{"compound": "YMnAl", "space_group": "P4/nmm", "method": "DFT-PBEsol", "second-order elastic constant C13 [GPa]": 57.28, "second-order elastic constant C33 [GPa]": 110.8, "second-order elastic constant C44 [GPa]": 18.06, "largest atomic spin magnetic moment [μB]": 2.341, "VRH Poisson's ratio": 0.321, "polycrystalline longitudinal sound velocity [km s⁻¹]": 5.053}
{"compound": "AgCuS", "space_group": "P4/nmm", "system": "+1.2% biaxial strain in the (100) plane", "method": "DFT-PBEsol", "remark": "doubtful", "density of states within about 0.2 eV of the Fermi energy [states/eV per atom]": 0.084}
{"compound": "Ta2WCo9 intermetallic", "space_group": "R3m", "system": "+0.75% uniaxial strain along [0001]", "method": "EAM (force field)", "strain energy per atom [meV atom⁻¹]": 0.570, "σ_uniaxial (tensile > 0) [GPa]": 1.978}
{"compound": "ZnSnO2", "space_group": "P4mm", "method": "r2SCAN+rVV10", "theoretical Eg (direct) [eV]": 2.132}
{"compound": "YPdBi intermetallic", "space_group": "F-43m", "system": "on the lattice of YNiBi", "method": "MACE-MPA-0 (machine-learned potential)", "polycrystalline longitudinal sound velocity [km s⁻¹]": 4.593, "polycrystalline transverse sound velocity [km s⁻¹]": 2.178, "Debye temperature from elastic constants [K]": 256.8}
{"compound": "Zn2NBr", "system": "two-dimensional crystal, -2% biaxial strain in its plane", "method": "HSE06@PBE", "theoretical Eg (direct) [eV]": 1.777}
{"compound": "CdZnO2", "space_group": "P3m1", "system": "-3% uniaxial strain along [0001]", "method": "DFT-PBEsol", "lattice parameter a [Å]": 3.428, "unit-cell edge length c [Å]": 10.92, "density [g cm⁻³]": 6.271, "mean NN distance [Å]": 2.035, "min. O–1NN distance [Å]": 1.941, "distance from O to its farthest first-shell neighbor [Å]": 2.201}
{"compound": "NiAs-type CuSn", "system": "-4.5% uniaxial strain along [0001]", "method": "DFT-PBE", "min. optical phonon freq. at Γ (imag. as negative) [cm⁻¹]": 108.5}
{"compound": "Li2NbBiO6", "space_group": "R3", "system": "-2% biaxial strain in the (0001) plane", "method": "PBE0@PBE", "theoretical Eg (direct) [eV]": 3.758}
{"compound": "Ta3CP2", "space_group": "R32", "method": "DFT-r2SCAN", "enthalpy of formation [eV atom⁻¹]": -0.59}
{"compound": "manganese zinc nitride (Mn3ZnN)", "space_group": "Pm-3m", "system": "-3% biaxial strain in the (001) plane, other dimensions held", "method": "DFT-PBE", "net magnetic moment μ [μB per atom]": 0.70}
{"compound": "Ga2Al2SiO8", "space_group": "Cm", "system": "+0.75% biaxial strain in the (001) plane", "method": "DFT-r2SCAN", "reciprocal of the direction-averaged inverse hole effective mass [m_e]": 3.639, "strain energy per atom [meV atom⁻¹]": 1.243, "half-trace of the in-plane stress tensor (compression negative) [GPa]": 2.928}
{"compound": "Au2BiSn intermetallic", "space_group": "P-6m2", "method": "DFT (LDA)", "volume per atom [Å3/atom]": 23.4}
{"compound": "moschelite (HgI)", "space_group": "I4/mmm", "method": "DFT (LDA)", "volume per atom [Å3/atom]": 32.3, "experiment": "volume 34.92 Å³/atom (150 K, diffraction)"}
{"compound": "indium aluminum germanide (InAlGe)", "space_group": "P63/mmc", "method": "DFT-PBEsol", "density of states within about 0.2 eV of the Fermi energy [states/eV per atom]": 0.450}
{"compound": "InVSe4", "space_group": "P3m1", "system": "no spin", "method": "PBE+D3(BJ)", "energy difference E − EFM (reference initialized as FM) [meV per V atom]": 40.13}
{"compound": "CSi3", "space_group": "R3m", "method": "DFT-PBEsol", "density of states within about 0.2 eV of the Fermi energy [states/eV per atom]": 0.218, "mean carrier speed at the Fermi energy [10⁵ m/s]": 7.669}
{"compound": "aluminum phosphide (AlP)", "space_group": "R-3m", "method": "PET-OMat-S+D3(BJ) (machine-learned potential)", "enthalpy of formation [eV atom⁻¹]": -0.30, "experiment": "AlP (F-43m): formation enthalpy -39.8 kcal/mol (298 K)"}
{"compound": "Sn2Cs2Cl3I3", "space_group": "P-4m2", "method": "DFT-PBE", "volume per atom [Å3/atom]": 43.6}
{"compound": "potassium lithium tantalum oxide (KLiTa2O6)", "space_group": "R32", "method": "DFT-PBEsol", "volume per atom [Å3/atom]": 12.0}
{"compound": "manganese telluride (MnTe)", "space_group": "P63/mmc", "system": "+1.2% biaxial strain in the (0001) plane", "method": "WC", "net magnetic moment μ [μB per atom]": 1.03}
{"compound": "indium fluoride (InF3)", "space_group": "R-3c", "method": "DFT-HSE06", "theoretical E_gap [eV]": 6.39, "experiment": "band gap 8.2 eV"}
{"compound": "zirconium iron bismuth telluride (Zr2FeBiTe2)", "space_group": "P-4m2", "system": "+3% biaxial strain in the (001) plane", "method": "DFT-r2SCAN", "net magnetic moment μ [μB per atom]": 0.30}
{"compound": "cotunnite-type CaH2", "system": "-2.4% biaxial strain in the (010) plane", "method": "PBE+D3(BJ)", "strain energy per atom [meV atom⁻¹]": 4.304, "half-trace of the in-plane stress tensor (compression negative) [GPa]": -2.528}